DFT results

Task: estimate the HSE06@PBE result for the ordered Ga0.5Al0.5N (11-20) surface (R3m, #160) (thickness t = 9.4 Å).
Answer: calculated direct band gap 3.472 eV

As measured, bulk AlN (2H, P63mc) has a band gap of 6.2 eV (300 K).
Q: What does HSE06@PBE give for the AlN (10-10) surface (thickness t = 13.5 Å)?
A: The calculated direct band gap is 4.029 eV.

In experiments on bulk BiSI (Pnma), the smallest direct gap is 1.63 eV (room-temperature photoluminescence peak).
Task: estimate the HSE06@PBE result for the (010) face of demicheleite-(I) (BiSI) (thickness t = 4.2 Å).
Answer: calculated direct band gap 3.028 eV

Q: What does PBE give for a (110) film of SrCaPBr (about 9 Å thick (on the ordered crystal's own axes))?
A: The calculated direct band gap is 0.626 eV.